Calculated properties

Compound	Symmetry	Theory	Cell volume per atom [Å³/atom]	expt.
HfSnS3Se	Pm	rVV10	24.3	-
TiFeO₃	No. 38	r²SCAN	11.7	TiFeO3 (R-3): volume = 10.53 Å³/atom (diffraction)
AuCaBi	F-43m	HSE	27.5	volume = 26.80 Å³/atom (diffraction)
La₃As₂Sb	No. 164	vdW-DF3-opt2	30.8	-